Computed values

Tersoff (force field) gives 4H-germanium a shear modulus (Hill average) of 58.08 GPa, a Young's modulus (Hill average) of 138.8 GPa, an elastic constant C11 of 156.7 GPa, an elastic constant C12 of 39.47 GPa, an elastic constant C13 of 31.26 GPa and an elastic constant C33 of 164.9 GPa. When Ge (Fd-3m) is measured, the shear modulus is 54.8 GPa and the Young's modulus is 131.7 GPa (298 K).

PBEsol+DMFT gives Mo2Ga2C (P6_3/mmc, #194) (-0.8% [0001] uniaxial strain) a largest lasting moment of a d shell in the paramagnet of 0.090 μB, a largest instantaneous moment of a d shell of 1.738 μB and a mass enhancement of the quasiparticles of 1.087.

MS-PBEl gives TaRuCu3Pt (Cm) (Cm order with 42% unlike pairs) a calculated band gap of 0.00 eV.

PBEsol+D3(BJ) gives BaCdSbF (P4/nmm, #129) a formation energy of -1.84 eV/atom.

MACE-MPA-0 (machine-learned potential) predicts that ilmenite-type zinc metastannate has an elastic constant C44 of 22.68 GPa, a Poisson's ratio (Hill average) of 0.383, a longitudinal speed of sound in a polycrystal of 5.582 km/s, a transverse speed of sound in a polycrystal of 2.430 km/s and an elastic Debye temperature of 358.0 K.

r2SCAN-L gives TiIrNi2Ge2 (P4mm, #99) a density of states within about 0.2 eV of the Fermi level of 1.048 states/eV per atom.

r2SCAN meta-GGA gives Ti2CoNiGe2 (Pmc2_1, #26) (keeping the Ti2CoIrGe2 lattice) a calculated band gap of 0.00 eV.

WC gives SrTaO3 (I4/mcm) a density of states within about 0.2 eV of the Fermi level of 0.245 states/eV per atom.

mBEEF predicts that Pd5Ag2Te (I4mm, #107) (-2.4% [001] uniaxial strain) has a density of states within about 0.2 eV of the Fermi level of 0.410 states/eV per atom.

HSE06 hybrid DFT gives chalcopyrite silver thiogallate (I-42d, #122) (under biaxial strain of +0.8% in the (100) plane) a calculated band gap of 2.25 eV. When unstrained AgGaS2 (I-42d) is measured, the band gap is 2.7 eV (300 K, thermal gap).

HSE06 hybrid DFT gives wurtzite InAs (P63mc) (+2.25% shear strain between [0001] and [1-100]) a calculated smallest direct gap of 0.441 eV, an energy relative to the unstrained cell of 1.222 meV/atom and a shear stress of 0.612 GPa. Experiment gives InAs (wurtzite, P63mc) a band gap of 0.44 eV (nanostructure, 300 K, polarized photocurrent spectroscopy).

HSE06+D3(BJ) predicts that ordered TiS1.25Se0.5Te0.25 (P3m1, #156) (keeping the Mo4S5Se2Te lattice) has a net magnetic moment of 0.07 μB/atom.

SCAN gives YScAl2N4 (I-4m2) a hole mass (harmonic mean over directions) of 0.446 m_e.

r2SCAN meta-GGA predicts that VNi5Cu2 (I4/mmm, #139) (under biaxial strain of +1.2% in the (001) plane) has a calculated band gap of 0.00 eV.

r2SCAN meta-GGA gives CaCu4In (F-43m, #216) (at a pressure of 2 GPa) a density of states within about 0.2 eV of the Fermi level of 0.428 states/eV per atom.

HSE06 hybrid DFT gives Pb2WTiO6 (C2/m) a formation energy of -1.86 eV/atom.